Computed values

## NiCo3ScMg (space group R3m)
DFT-PBEsol results
mean atomic volume: 12.8 Å3/atom

## Zn5CdTe6 (space group P-4m2)
DFT-r2SCAN results
mean atomic volume: 29.6 Å3/atom

## PdCu2Sn4 (space group R-3m)
SevenNet-0 (machine-learned potential) results
mean atomic volume: 21.2 Å3/atom

## Al3GaP2As2 (space group Amm2), -0.8% uniaxial strain along [100]
r2SCAN-L results
mean atomic volume: 21.4 Å3/atom

## Al2AuTi (space group P4/mmm)
HISS+SOC results
mean atomic volume: 15.5 Å3/atom

## normal spinel Al2MgO4, ε_biax = -0.8% in the (111) plane
DFT-PBEsol results
mean atomic volume: 9.4 Å3/atom
experimental value: unstrained Al2MgO4 (Fd-3m): volume = 9.42 Å³/atom (diffraction)

## HgCd2MgTe4 (space group P-42m), at 4 GPa
MACE-MPA-0 (machine-learned potential) results
mean atomic volume: 33.2 Å3/atom

## W4Zn3CaO16 (space group P2)
DFT-PBEsol results
mean atomic volume: 11.4 Å3/atom

## InHg2KSe4 (space group I222)
sX-LDA results
mean atomic volume: 29.2 Å3/atom

## Ru2VSi (space group Fm-3m), at 7.5 GPa
DFT (LDA) results
remark: not the ground state
mean atomic volume: 12.1 Å3/atom

## Zn6ZrSc2 (space group P6/mmm)
DFT-r2SCAN results
mean atomic volume: 17.0 Å3/atom

## B2AsP (space group R3m), 1/1 SL
DFT-PBEsol results
mean atomic volume: 12.5 Å3/atom

## AlRhRu (space group Cmcm)
r2SCAN+rVV10 results
mean atomic volume: 13.7 Å3/atom

## AuPdPtLa (space group Pmmm)
PET-OMAD-S (machine-learned potential) results
mean atomic volume: 19.1 Å3/atom

## NbTaSi2C4 (space group P3m1), ε_biax = -4.5% in the (10-10) plane
DFT-r2SCAN results
mean atomic volume: 11.5 Å3/atom

## Al4NiLaGe2 (space group R-3m), ε_biax = +1% in the (0001) plane
DFT-HSE06 results
mean atomic volume: 19.7 Å3/atom

## PbGeS2 (space group R-3m)
DFT-PBEsol results
mean atomic volume: 22.2 Å3/atom

## SnSi5C6 (space group Pmm2)
WC results
mean atomic volume: 11.2 Å3/atom

## In2Sc3N5 (space group Immm)
DFT-r2SCAN results
mean atomic volume: 12.0 Å3/atom

## Li2LaBiSe3S (space group Pm)
DFT (LDA) results
mean atomic volume: 22.8 Å3/atom

## Ba2SiS4 (space group Ama2)
r2SCAN-L results
mean atomic volume: 28.2 Å3/atom

## PtNiPd8 (space group Cmmm)
DFT-PBEsol results
mean atomic volume: 14.2 Å3/atom

## CsHS (space group I4mm)
DFT-HSE06 results
mean atomic volume: 34.4 Å3/atom

## Mg6SSe2Te3 (space group Pm)
MACE-MPA-0 (machine-learned potential) results
mean atomic volume: 29.8 Å3/atom

## CuIrMg4 (space group I422)
DFT-HSE06 results
mean atomic volume: 18.2 Å3/atom

## CdNa2I4 (space group I-42m)
B3LYP+SOC results
mean atomic volume: 51.8 Å3/atom

## Co2IrNb (space group P4/mmm)
r2SCAN+rVV10 results
mean atomic volume: 12.9 Å3/atom

## SnCoLa3 (space group Pm-3m), ε_biax = +0.8% in the (111) plane
DFT-r2SCAN results
mean atomic volume: 29.8 Å3/atom

## Ca2MgSbAs (space group Cmc21)
DFT (LDA) results
mean atomic volume: 25.3 Å3/atom

## CoCs2S2F (space group P-3m1), ε_[0001] = +2.25%, uniaxial
r2SCAN+rVV10 results
mean atomic volume: 22.0 Å3/atom

## SnZn2SiO6 (space group R3), ε_biax = +2.4% in the (11-20) plane
r2SCAN+rVV10 results
mean atomic volume: 10.0 Å3/atom

## BeHgGe2As4 (space group I-42m)
DFT-r2SCAN results
mean atomic volume: 22.3 Å3/atom